Computed values

formula & space group & system & expt. & theory & remark & formation energy per atom [eV/atom] \\
\hline
tetragonal TiInCu2LiSe4 & P-42m, No. 111 & - & - & HSE06 & - & -0.80 \\
orthorhombic LaMgNO & Pca21, No. 29 & - & - & OFR2 & - & -2.10 \\
orthorhombic Sn2ZnHgSb4 & Ama2, No. 40 & - & - & r2SCAN & - & -0.02 \\
orthorhombic Ni3Ti & Pmmn, No. 59 & - & Ni3Ti (P63/mmc): formation enthalpy -169 kJ/mol, or -0.437 eV per atom (by direct synthesis calorimetry) & LDA & doubtful: it includes the strain energy of another functional's geometry & -0.47 \\
trigonal ordered InSe0.5S0.5 & P-3m1, No. 164 & - & - & PET-OMAD-S+D3(BJ) (machine-learned potential) & - & -0.50 \\
CrW3C2N2 & P-6m2 & - & - & RPA@r2SCAN & - & -0.21 \\
cubic Ga4Sb3N & Pm-3m, No. 221 & - & - & LAK & - & 0.60 \\
monoclinic Al2Au2GeO6 & C2/m, No. 12 & - & - & r2SCAN & doubtful: it includes the strain energy of another functional's geometry & -1.99 \\
MgSb2O6 & C2/m & - & MgSb2O6 (bystromite (tetragonal), P42/mnm): formation enthalpy -1743 kJ/mol (powder, 298.15 K, high-temperature oxide melt solution calorimetry) & r2SCAN & - & -1.81 \\
orthorhombic TaTi2Ge3 & Cmmm, No. 65 & - & - & r2SCAN & - & -0.36 \\
rhombohedral ScSiSe3 & R-3, No. 148 & - & - & vdW-DF3-opt2 & doubtful: it includes the strain energy of another functional's geometry & -1.06 \\
cubic CoW2Ta & Fm-3m, No. 225 & - & - & PBEsol & not the ground state & 0.25 \\
monoclinic V2La5O12 & C2/m, No. 12 & ferromagnetic order & - & r2SCAN & - & -3.47 \\
trigonal GaB3N3As & P3m1, No. 156 & - & - & r2SCAN & - & -0.23 \\
monoclinic PtNi2IrSc2 & C2/c, No. 15 & - & - & HSE06 & doubtful: it includes the strain energy of another functional's geometry & -0.77 \\
Y4Sn5Ge & C2/m & - & - & PET-MAD-S 1.6 (machine-learned potential) & - & -0.70 \\